Ag1 Sn4 (space group P-6m2, no. 187) / SevenNet-l3i5 (machine-learned potential) / volume 26.0 Å³ per atom
ZrO2 (space group Pca21), -1% biaxial strain in the (001) plane / r²SCAN / volume 11.2 Å³ per atom [experiment: unstrained ZrO2 (Pca21): volume 11.28 Å³/atom (diffraction)]
Cd1 Li2 S4 Sn1 (space group Pmn21, no. 31), +1.5% biaxial strain in the (010) plane / GGA-PBE / volume 23.8 Å³ per atom [experiment: unstrained Cd1 Li2 S4 Sn1 (Pmn21): volume 22.48 Å³/atom (296 K, diffraction)]
Fe2 Mn1 Ni2 (space group P4/mmm, no. 123) / PET-OMat-S (machine-learned potential) / volume 11.2 Å³ per atom
Ag2 In1 O5 Ta1 (space group P4mm, no. 99), at 15 GPa / GGA-PBE / volume 13.1 Å³ per atom
BaPbHfZrO6 (space group Pmmm), -1.5% biaxial strain in the (001) plane / PET-OMat-S (machine-learned potential) / volume 14.5 Å³ per atom
ordered Sc0.5Al0.5N (space group P4/mmm, no. 123) / GGA-PBEsol / volume 9.9 Å³ per atom
L12 FeNi3 (space group Pm-3m, no. 221) / GGA-PBEsol / volume 10.6 Å³ per atom [experiment: volume 11.14 Å³/atom (diffraction)]